Simulation summary

PET-OMAD-S (machine-learned potential) gives CsNaSe in P-6m2 a bulk modulus B of 18 GPa.
SevenNet-l3i5+D3(BJ) (machine-learned potential) predicts that Zn2Al2Se5 in P-3m1 has a bulk modulus B of 38 GPa.
MACE-MPA-0 (machine-learned potential) predicts that MoCu2Al in P4mm has a bulk modulus B of 169 GPa.
MACE-MPA-0 (machine-learned potential) gives ZrFe3Co2 in Imm2 a bulk modulus B of 174 GPa.
AM05 gives SrCaAgP in F-43m a bulk modulus B of 46 GPa.
As measured, YS (Fm-3m) has a bulk modulus of 96.95 GPa (single crystal, from ultrasonic single-crystal elastic constants). DFT (PBEsol) predicts that rock-salt YS in Fm-3m has a bulk modulus B of 104 GPa.
PET-MAD-S 1.6 (machine-learned potential) predicts that LiBa2AgAs2 in P-6m2 has a bulk modulus B of 43 GPa.
DFT (PBEsol) gives Cs2SrCdBi2 in P-4m2 a bulk modulus B of 17 GPa.
DFT (PBEsol) predicts that CsIrS2 in R3m has a bulk modulus B of 78 GPa.
DFT (PBEsol) gives FrRuCl4F2 in P-1 (remark: not the ground state) a bulk modulus B of 7 GPa.
hybrid DFT (HSE06) gives TaV4W in F-43m a bulk modulus B of 248 GPa.
PET-OMat-S (machine-learned potential) gives V3Mo5 in Im-3m a bulk modulus B of 229 GPa.